DFT-HSE06 predicts that Ga4Hf3Sn2O16 [C2/m] has a calculated smallest valence-to-conduction band separation at the same k-point of 4.53 eV and a calculated band-gap energy (incl. SOC) of 4.53 eV.
DFT-HSE06 predicts that SiSe₄ [P4̄, no. 81] has a calculated smallest valence-to-conduction band separation at the same k-point of 1.80 eV.
r2SCANh gives Sr₃Ta₆Si₄O₂₆ [P6̄2m, no. 189] a calculated smallest valence-to-conduction band separation at the same k-point of 4.57 eV, a mass density of 5.94 g/cc and an E_compound − E_competing phases of 3 meV per atom.
r2SCAN+U gives Fe2O3 [Cmc21] a calculated smallest valence-to-conduction band separation at the same k-point of 3.18 eV. Experiment gives Fe2O3 (corundum, R-3c) a smallest direct gap of 2.58 eV (photoelectrochemical spectral response).
DFT-HSE06 gives PbTi₃O₇ [P2₁/m, no. 11] a calculated smallest valence-to-conduction band separation at the same k-point of 3.64 eV, a mass density of 5.25 g/cc and an E_compound − E_competing phases of 42 meV per atom. Experimentally, PbTi3O7 (P21/m) has a density of 5790 kg/m³ (monoclinic).
DFT-HSE06 predicts that mercury(I) tungstate [C2/c, no. 15] has a calculated smallest valence-to-conduction band separation at the same k-point of 3.13 eV, a calculated band-gap energy (incl. SOC) of 2.98 eV, a mass density of 9.17 g/cc and an E_compound − E_competing phases of -30 meV per atom.
DFT-HSE06 predicts that KBiTi₂O₆ [R3, no. 146] has a calculated smallest valence-to-conduction band separation at the same k-point of 4.14 eV. As measured, K0.5Bi0.5TiO3 (alloy, P4mm) has an optical gap of 3.01 eV (ceramic, direct-gap Tauc plot, UV-visible Tauc plot).
DFT-r2SCAN gives Hf₃CO₄ [Cmcm, no. 63] a calculated smallest valence-to-conduction band separation at the same k-point of 2.91 eV.
DFT-HSE06 predicts that dialuminium titanium pentaoxide [C2/c, no. 15] has a calculated smallest valence-to-conduction band separation at the same k-point of 4.41 eV.
DFT-HSE06 gives NaLuMg₂Cd₄Te₈ [P3̄m1, no. 164] a calculated smallest valence-to-conduction band separation at the same k-point of 2.00 eV.
DFT-HSE06 gives Hg2Al2Sb2TeSe [Cmm2] a calculated smallest valence-to-conduction band separation at the same k-point of 0.37 eV.
DFT-HSE06 predicts that KMgBi [P4/nmm, no. 129] has a calculated smallest valence-to-conduction band separation at the same k-point of 1.05 eV. In experiments on it, the band gap is 0.02 eV (single crystal, 5.2 K, scanning tunnelling spectroscopy).